Calculated properties

Within PBEsol+DMFT, Co3Rh2 [R-3m, no. 166] is found to have a largest screened d-shell local moment in the paramagnetic phase of 0.913 Bohr magnetons, a largest equal-time local magnetic moment of any d shell of 1.702 Bohr magnetons and a mass enhancement m*/m of 2.186.
Ge substituting for Ga in Zn2Ga [I4/mmm] (1 in 9) was studied in r2SCAN meta-GGA (remark: doubtful: the cells may differ in a second way, such as a distortion that only some of them made, so their differences needn't come from the stated change), where its lattice constant a equals 3.629 Å, its c-axis length equals 7.350 Å, its ⟨d_NN⟩ (dopant site, 10-fold coordination) equals 2.724 Å and its relative change in mean atomic volume equals 0.926 %.
Within PET-MAD-S 1.6 (machine-learned potential), Cl substituting for S (next to 5 Pb and 1 Sn) in Pb4SnS5 [C2/m] (1 in 15) is found to have a substitutional energy of -0.45 eV.
Within r2SCAN meta-GGA, Pt3Li4Si [R32, no. 155] is found to have a density of states within about 0.4 eV of the Fermi energy of 0.244 states/eV per atom.
A neutral Hf-on-Pt antisite (site 1 of 5) in ScHf3Pt12 [P4/mmm] (32-atom cell) was studied in r2SCAN meta-GGA, where its density of states within about 0.4 eV of the Fermi energy equals 0.263 states/eV per atom.
the Mo4W2TaTi2(100) surface [C2/m, no. 12] (6.4 Å film) was studied in HSE06 hybrid DFT, where its WF equals 4.24 eV.
Within GGA-PBEsol, SnAg2Y2 [P4/mbm, no. 127] is found to have a density of states within about 0.2 eV of the Fermi energy of 0.561 states/eV per atom, a Voigt–Reuss–Hill shear modulus of 35.38 GPa, a VRH-averaged elastic modulus E of 92.31 GPa, a c11 of 119.7 GPa, a c12 of 63.71 GPa and a c13 of 59.72 GPa.
the ordered In0.4Ga0.6P0.2Sb0.8(11-20) surface [R3m, no. 160] (6.5 Å film) was studied in rev-vdW-DF2 (remark: doubtful: it includes the strain energy of another functional's geometry), where its E_surf equals 0.46 J/m^2.
the chalcopyrite-ordered In0.5Ga0.5As(110) surface (8.3 Å film) was studied in HSEsol, where its electron affinity (EA) equals 3.73 eV.
Within GGA-PBEsol, a tin-for-rhodium substitution in RhKTe2 [R3m, no. 160] (1 in 7) (remark: doubtful: the moment doesn't fit the electron count, so bands are partly filled on this k-mesh) is found to have a M_tot per cell of 0.551 Bohr magnetons and a largest local magnetic moment (spin contribution) of 0.046 Bohr magnetons.
Sb substituting for Ge in BaZrGeO5 [C2/c] (1 in 4) was studied in GGA-PBEsol, where its M_tot per cell equals 1 Bohr magnetons and its largest local magnetic moment (spin contribution) equals 0.181 Bohr magnetons.
Within HSE06 hybrid DFT, KNaTeBr6 [P312] is found to have an electron effective mass of 1.37 m₀.
A sulfur-for-boron substitution in CrB-type NbB (1 in 14) was studied in SevenNet-l3i5 (machine-learned potential), where its substitutional energy equals 0.96 eV.
An ultrathin sheet of Sn4ZrS10 [C2/m, no. 12] (1 layer) was studied in HSE06+D3(BJ), where its theoretical electronic band gap equals 1.85 eV.
the Zn2Au2YSr(11-20) surface [P-3m1, no. 164] (6.8 Å film) was studied in HSEsol, where its theoretical electronic band gap equals 0.00 eV.
A selenium-for-oxygen substitution (5-fold site) in orthorhombic VYO3 (1 in 24) was studied in r2SCAN+rVV10 (remark: doubtful: it includes the strain energy of another functional's geometry), where its substitutional energy equals 5.93 eV.
The (101) surface of Ti5ZnSb2 [I4/mcm] (4.6 Å film) was studied in DFT-LDA (remark: doubtful: it includes the strain energy of another functional's geometry), where its E_surf equals 1.82 J/m^2.
A magnesium-for-aluminum substitution (site 2 of 6) in Al6GaNP6 [Cm, no. 8] (1 in 18) was studied in r2SCAN+D3(BJ)-ATM+SOC (remark: doubtful), where its substitutional energy equals 1.38 eV.
The neutral silicon vacancy (site 2 of 2) in Y8Si5As [I-4, no. 82] (28-atom cell) was studied in r2SCAN+SOC, where its density of states within about 0.4 eV of the Fermi energy equals 0.694 states/eV per atom.
The (110) surface of Sr3CaZn2 [P4/mmm] (10.9 Å film) was studied in GGA-PBEsol, where its E_surf equals 0.54 J/m^2.
Within MS1, the neutral selenium vacancy (5-fold site) in YCa6Se8 [Fm-3m, no. 225] (30-atom cell, from the pure elements) (remark: doubtful: it includes the strain energy of another functional's geometry) is found to have an energy of formation of 0.54 eV.
ordered LiYI2.5Br1.5 [Cm, no. 8] was studied in PET-MAD-S 1.6+D3(BJ) (machine-learned potential), where its V/N equals 33.9 Å³ per atom.
the Cu5RuTi6(010) surface [Cmm2, no. 35] (13.1 Å film) was studied in r2SCAN meta-GGA, where its E_surf equals 1.84 J/m^2.
A bromine-for-selenium substitution (site 3 of 3) in ordered WS1.4Se0.6 [Cm, no. 8] (1 in 9) was studied in HSE06+D3(BJ), where its theoretical largest eigenvalue gap in the neighborhood of the Fermi level equals 1.291 eV and its theoretical occupied-unoccupied gap equals 0.000 eV. In experiments on WS1.4Se0.6 (alloy, P63/mmc), the optical gap is 1.81 eV (1 layer, micro-photoluminescence peak).
Within GGA-PBEsol, Au substituting for Mg in MgCN2 [P63/mmc] (1 in 18) is found to have a theoretical largest eigenvalue gap in the neighborhood of the Fermi level of 1.789 eV and a theoretical occupied-unoccupied gap of 0.208 eV.
Y3Fe4B4C3 [I4/mmm] was studied in GGA-PBEsol, where its lattice constant a equals 3.465 Å and its c-axis length equals 26.64 Å.
A sulfur-for-selenium substitution in BiLa3Se2 [P-3m1, no. 164] (1 in 8) was studied in rVV10, where its density of states within about 0.4 eV of the Fermi energy equals 0.537 states/eV per atom.
Bi2TeSe3Cl8 [P1, no. 1] was studied in rev-vdW-DF2, where its enthalpy of formation equals -0.75 eV atom⁻¹.
A zirconium-for-niobium substitution in Mo5Nb4 [I4/mmm, no. 139] (1 in 12) was studied in HSE06 hybrid DFT, where its substitutional energy equals 0.62 eV.
A tantalum-for-zirconium substitution (site 1 of 2) in SnZr4S8 [R-3m, no. 166] (1 in 8) was studied in PET-MAD-S 1.6 (machine-learned potential), where its substitutional energy equals 2.46 eV.
Ni5Fe4Mn [P4/m, no. 83] was studied in r2SCAN meta-GGA, where its enthalpy of formation equals -0.11 eV atom⁻¹.
Within optB88-vdW, a ruthenium-for-copper substitution in chalcopyrite GaCuSe2 (1 in 10) is found to have a theoretical occupied-unoccupied gap of 0.000 eV.